DFT results

crystal	symmetry	case	lab value	functional	remark	result
indium gallium aluminum nitride (In3GaAlN5)	Cm, No. 8	-	-	PBEsol	-	unit cell dimension a 10.48 angstrom; b lattice parameter 3.012 angstrom; c lattice constant 7.939 angstrom; theoretical density 7.231 g cm⁻³; ⟨dNN⟩ 2.067 angstrom; angle between the a and c axes of the conventional cell 110.4 degrees
copper bismuth fluoride (CuBiF4)	Cmmm, No. 65	P = 12 GPa	-	LDA	-	V/N 13.1 Å³ per atom
tin zinc oxide (Sn3ZnO4)	Pmm2, No. 25	(001)-plane biaxial strain: -1.5%	-	r2SCAN+rVV10	-	theoretical energy gap 0.44 eV
bismuth niobium telluride (BiNbTe4)	P-6m2, No. 187	-	-	PBE	doubtful: it includes the strain energy of another functional's geometry	E_form -0.08 eV/atom
intermetallic Be5Pd	F-43m, No. 216	+1% equibiaxial strain in (110), other strain components zero	-	PET-OMat-S (machine-learned potential)	-	strain energy 2.035 meV atom⁻¹; direction-averaged in-plane stress σip (positive for tension) 3.573 GPa
lanthanum yttrium aluminum selenide (LaYAl2Se6)	R32, No. 155	-	-	SevenNet-l3i5 (machine-learned potential)	without LO-TO splitting	highest-frequency Γ mode without LO–TO splitting 284 cm^-1
Ni4SiGe	P-6m2	-	-	PBEsol	-	average DOS within approximately ±0.2 eV of the Fermi level 0.575 states/eV per atom
intermetallic Li4Au2GaPb	R3m, No. 160	-	-	PBE	-	V/N 17.1 Å³ per atom
copper indium aluminum oxide (CuIn2Al3O8)	Cm, No. 8	-	-	MACE-MPA-0 (machine-learned potential)	-	modulus of rigidity (Hill average) 59.71 GPa; modulus of elasticity (Hill average) 159.1 GPa; νH 0.332; polycrystalline longitudinal elastic wave velocity vl 6.737 km/s; aggregate shear-wave velocity VS 3.376 km/s; ΘD (elastic) 501.4 K
intermetallic WMo	Cmme, No. 67	(010)-plane biaxial strain: +1%	-	PBE	-	average DOS within approximately ±0.2 eV of the Fermi level 0.564 states/eV per atom; mean carrier speed at the Fermi energy 7.114 10⁵ m/s; strain energy 4.568 meV atom⁻¹; direction-averaged in-plane stress σip (positive for tension) 4.467 GPa
Ca4PNbS8	C2/m, No. 12	-	-	PBE	without LO-TO splitting	highest-frequency Γ mode without LO–TO splitting 387 cm^-1
In5AlP2As4	Pm, No. 6	-	-	PBE	-	E_form -0.27 eV/atom
Zn2SSe	Pmn21, No. 31	(010)-plane biaxial strain: +0.8%	-	Stillinger-Weber (force field)	-	V/N 21.6 Å³ per atom
calcium nickel phosphide (Ca2Ni6P5)	I4/mmm, No. 139	uniaxial strain ∥ [001]: +1.5%	-	PBEsol	-	strain averaged over the two transverse directions -0.426 %
indium gallium aluminum arsenide (InGaAlAs3)	Cm, No. 8	-	-	PBEsol	-	effective mass of electrons 0.04 mₑ
Nb2O5	Pbam	-	Nb2O5 (phase not stated): density = 4.47 g/cm³ (given as specific gravity)	PBE	-	unit cell dimension a 5.738 angstrom; b lattice parameter 12.15 angstrom; c lattice constant 3.588 angstrom; theoretical density 3.530 g cm⁻³; ⟨dNN⟩ 1.855 angstrom; shortest bond length from Nb to its first coordination sphere 1.799 angstrom
tetragonal PbTiO3	-	uniaxial strain ∥ [110]: +2.4%	-	HSE06	-	theoretical smallest direct gap 3.220 eV
scandium niobium carbide (ScNbC2)	R-3m, No. 166	(0001)-plane biaxial strain: -0.5%	-	PBEsol	-	V/N 11.4 Å³ per atom
SiO2	Pna21, No. 33	uniaxial strain ∥ [001]: +0.8%	unstrained SiO2 (P42/mnm): highest zone-centre phonon = 966.2 cm⁻¹ (Raman)	non-SCC DFTB (tight binding)	without LO-TO splitting	highest-frequency Γ mode without LO–TO splitting 1179 cm^-1
zinc sulfide (ZnS)	P3m1, No. 156	uniaxial strain ∥ [0001]: -3.6%	unstrained ZnS (4-layer polytype, P63mc): volume = 19.81 Å³/atom (diffraction)	SevenNet-0 (machine-learned potential)	-	V/N 19.9 Å³ per atom
VSn3S8	P2/m	-2.4% uniaxial strain along [010]	-	PBE+D3(BJ)	-	maximum distance from S to its first-shell neighbors 2.607 angstrom; strain averaged over the two transverse directions 0.711 %
t-HfO2	-	-	-	SevenNet-0 (machine-learned potential)	-	elastic stiffness coefficient c11 348.3 GPa; elastic stiffness coefficient c12 223.9 GPa; elastic stiffness coefficient c13 49.13 GPa; elastic stiffness coefficient c33 217.8 GPa; elastic stiffness coefficient c44 -4.30 GPa
rock-salt CaSe	Fm-3m, No. 225	P = 0.5 GPa	-	PBE	-	directionally averaged hole effective mass (harmonic mean) 0.401 mₑ
As2Sn2O7	Fd-3m, No. 227	-	-	MACE-MPA-0 (machine-learned potential)	-	E_form -1.26 eV/atom
niobium tungsten molybdenum germanide (NbWMo2Ge8)	Pmmm, No. 47	uniaxial strain ∥ [100]: +1%	-	PBEsol	-	unit cell dimension a 3.344 angstrom; b lattice parameter 6.608 angstrom; c lattice constant 8.247 angstrom; theoretical density 9.564 g cm⁻³; ⟨dNN⟩ 2.688 angstrom; shortest bond length from Mo to its first coordination sphere 2.695 angstrom
palladium platinum germanide (PdPt3Ge4)	Pm, No. 6	-	-	PBE	-	unit cell dimension a 5.822 angstrom; b lattice parameter 3.712 angstrom; c lattice constant 6.213 angstrom; theoretical density 12.15 g cm⁻³; ⟨dNN⟩ 2.513 angstrom; angle between the a and c axes of the conventional cell 90.08 degrees
Ga6P3As2Sb	P1, No. 1	-	-	r2SCAN	-	V/N 22.4 Å³ per atom
B2PAs	P-4m2, No. 115	-	-	GFN1-xTB (tight binding)	-	V/N 12.5 Å³ per atom
intermetallic Fe2CoMn	Imm2, No. 44	-	-	PBE	doubtful	V/N 10.3 Å³ per atom
hafnium tin germanide (Hf4Sn3Ge)	P-43m, No. 215	-	-	MACE-MPA-0 (machine-learned potential)	-	V/N 32.7 Å³ per atom
titanium vanadium oxide (TiVO4)	P-421m, No. 113	uniaxial strain ∥ [110]: -1%	-	PBEsol	-	net spin moment 0.17 μB/atom
W3Ge2Si4	Cm	+2.25% biaxial strain in the (100) plane	-	PBE	-	theoretical energy gap 0.00 eV